DFT results

| Crystal | Space group | Case | Theory | Remark | Result | lab value |
|---|---|---|---|---|---|---|
| ordered Ge₀.₅Si₀.₅O₂ | C2/m | - | PBEsol | - | mean atomic volume 10 Å³/atom | - |
| rutile MoO₂ | - | - | revPBE | doubtful | DOS near E_F (about ±0.2 eV) 0.267 states/eV per atom; spin polarisation near the Fermi level 85.03 % | - |
| Cu2Sb-type MnAlGe | P4/nmm | (100) surface, 3.8 Å film | PBEsol | - | WF 4.5 eV | - |
| CuZn intermetallic | R3̄m | (101̄0) surface plane, 3.8 Å film | SevenNet-l3i5 (machine-learned potential) | - | surface energy σ 1.1 J/m² | - |
| Mg₂GeSiN₄ | P2₁ | bismuth replacing magnesium (site 1 of 2), 1 in 8 | r2SCAN | doubtful | maximum local spin moment 0.118 μ_B | - |
| CaF2-type CoSi₂(111) | - | 12.4 Å film | PBE | - | WF 5.0 eV | CoSi2 (Fm-3m): work function 4.4 eV |
| BiSbSe₃(100) | Pnma | 17.4 Å film | r2SCAN | doubtful: it includes the strain energy of another functional's geometry | surface energy σ 0.1 J/m² | - |
| GeBi2Sb2Se7 | P3m1 | Sn substituting for Bi (site 1 of 2), 1 in 6 | r2SCAN | doubtful | net spin magnetisation per cell 0.333 μ_B; maximum local spin moment 0.052 μ_B | - |
| VOBr | Pmmn | two-dimensional (2D) nanosheet, 1 layer | PBE+D3(BJ) | - | DOS near E_F (about ±0.2 eV) 0.776 states/eV per atom; spin polarisation near the Fermi level 100 %; maximum local spin moment 1.498 μ_B | - |
| InGaO₃ (indium gallium oxide) | R32 | - | LDA | - | mean atomic volume 11 Å³/atom | InGaO3 (P63/mmc): volume 11.42 Å³/atom (diffraction) |
| MnPS₃ | C2/m | neutral interstitial hydrogen atom, 30-atom cell | LDA | doubtful | net spin magnetisation per cell 0.015 μ_B; maximum local spin moment 3.917 μ_B | - |
| FePd | R-3m | - | PBE | - | DOS near E_F (about ±0.2 eV) 0.936 states/eV per atom; mean magnitude of the group velocity on the Fermi surface 3.625 10⁵ m/s; spin polarisation near the Fermi level -69.98 %; maximum local spin moment 3.008 μ_B | FePd (CuAu type, P4/mmm): ordered moment 2.9 μB (for Fe, ordered state) |